Q: What does rev-vdW-DF2 give for CGeTi₂ MAX phase?
A: The isotropic shear modulus is 110 GPa, the isotropic Young's modulus is 269 GPa, the isotropic Poisson's ratio is 0.223, the elastic constant C11 is 293 GPa, the elastic constant C12 is 80.3 GPa and the elastic constant C13 is 102 GPa.

Experiment gives GeMg2 (Fm-3m) a Debye temperature of 363 K (300 K).
Q: What does r2SCAN0 give for antifluorite GeMg₂ [Fm3̄m, #225]?
A: The Debye temperature is 481 K.

Experimentally, CoB (Pnma) has a volume of 7.86 Å³/atom (diffraction).
Task: estimate the PBEsol result for orthorhombic cobalt boride CoB [Pnma, #62].
Answer: volume 7.5 Å³/atom

Experiment gives RbAuCl4 (C2/c) an optical gap of 2.37 eV (layered ABX4 type, monoclinic, powder absorption spectroscopy).
Task: estimate the G0W0@r2SCAN result for RbAuCl4 [C2/c] (on the r2SCAN+rVV10 structure).
Answer: calculated band gap 4.36 eV

In the lab, Cr2MgO4 (I41/amd) shows an ordered moment of 1.63 μB (for Cr, neutron powder diffraction).
Task: estimate the r2SCAN+D3 result for CaTi2O4-type Cr₂MgO₄.
Answer: spin moment of Cr 2.33 μB

As measured, YbCd6 (I23) has a volume of 22.76 Å³/atom (diffraction).
Task: estimate the HSE06+D3 result for cubic YbCd₆ intermetallic [I23, #197].
Answer: volume 21.7 Å³/atom

Task: estimate the vdW-DF3-opt2 result for A15 Cr3Ga [Pm-3n].
Answer: spin moment of Cr 0.00 μB

Q: What does BEEF-vdW give for zinc-blende BeSe?
A: The volume is 17.6 Å³/atom.